First-principles data

With MACE-MPA-0 (machine-learned potential), we obtain for ordered In₀.₅Al₀.₅P (P3m1, No. 156) (+0.8% biaxial strain in the (0001) plane) an average volume per atom of 23.8 Å³ per atom. With GGA-PBEsol, we obtain for cubic ZnS (-3% biaxial strain in the (001) plane) a vt (polycrystal) of 2.784 km s⁻¹ and a θD from elastic constants of 350.4 K. When unstrained ZnS (F-43m) is measured, the transverse speed of sound is 2.776 km/s (295 K, Voigt-Reuss-Hill average of measured elastic constants). When unstrained ZnS (zincblende, F-43m) is measured, the Debye temperature is 315 K. With MACE-MPA-0 (machine-learned potential), we obtain for TiNb2 (P-3m1) (on the lattice of TiW2) an elastic modulus C44 of 40.70 GPa, a Poisson's ratio (Hill) of 0.437, a speed of sound (longitudinal, polycrystalline) of 6.028 km s⁻¹, a vt (polycrystal) of 2.012 km s⁻¹ and a θD from elastic constants of 269.9 K. Calculations on AlRu₂Ta (P4/mmm, No. 123) with GGA-PBEsol yield an E_f of -0.65 eV per atom. With PBE0@PBE, we obtain for CaC2-type BaO₂ a calculated direct band gap of 4.659 eV. With r²SCAN, we obtain for TaTiC (R3m, No. 160) a DOS near EF (about ±0.2 eV) of 0.644 states/eV per atom, an average electron speed at the Fermi level of 3.796 10⁵ m/s, an isotropically averaged Drude plasma energy of 4.649 eV, an in-plane Drude plasma frequency of 4.325 eV, a bare c-axis plasma frequency ωp,c of 5.236 eV and a directionally averaged resistivity–mean free path product of 10.01 10⁻¹⁶ Ω m². Calculations on AlBNAs (R3m, No. 160) (-2% biaxial strain in the (0001) plane) with GGA-PBEsol yield an average volume per atom of 12.0 Å³ per atom. With PBE+D4, we obtain for MgO (Fm3̄m, No. 225) an average volume per atom of 9.4 Å³ per atom. In the lab, it shows a volume of 9.34 Å³/atom (diffraction).